DFT results

| formula | space group | system | functional | volume [Å³/atom] | lab value |
|---|---|---|---|---|---|
| Ta2O5 (tantalum pentoxide) | Cm | - | SevenNet-l3i5+D3(BJ) (machine-learned potential) | 13.0 | Ta2O5 (Pmmm): volume = 12.73 Å³/atom (diffraction) |
| AlB3N4 | Pmm2 | at a pressure of 2 GPa | GFN1-xTB (tight binding) | 10.2 | - |
| NiRuSi4 | R-3m | - | GGA-PBE | 14.4 | - |
| HfGeO4 (hafnium germanate) | P-4m2 | - | MACE-MPA-0 (machine-learned potential) | 10.8 | HfGeO4 (I41/a): volume = 10.34 Å³/atom (diffraction) |
| GeZrSi2O8 | I-4m2 | - | GGA-PBE | 10.5 | - |
| Hf3Zr2C5 | C2/m | - | r²SCAN | 12.7 | - |
| NiFeB2 | Pmn21 | - | GGA-PBEsol | 7.7 | - |
| face-centered cubic gold | - | - | WC | 17.3 | volume = 16.96 Å³/atom (diffraction) |
| ordered NaCl0.8Br0.2 | R-3m | - | PET-MAD-S 1.6+D3(BJ) (machine-learned potential) | 22.2 | - |
| ordered HgS0.8Te0.2 | I-4m2 | biaxially strained by +1% in the (100) plane | r²SCAN | 28.2 | - |
| γ-dicalcium silicate | Pnma | biaxially strained by -3% in the (001) plane | rigid-ion Morse (force field) | 13.4 | unstrained Ca2SiO4 (Pnma): volume = 13.72 Å³/atom (diffraction) |
| Ti2PbBaO6 | I4mm | biaxially strained by +0.8% in the (001) plane | PET-OMat-S+D3(BJ) (machine-learned potential) | 13.0 | - |
| SnGeSi4 | P3m1 | - | GGA-PBE | 23.3 | - |
| CaFe3Ru4O12 | Im-3 | - | PBE+U | 10.9 | - |
| ZnSnO2 | P4mm | - | vdW-DF2 | 18.3 | - |
| Cd2Hf | P63/mmc | - | GGA-PBE | 21.2 | - |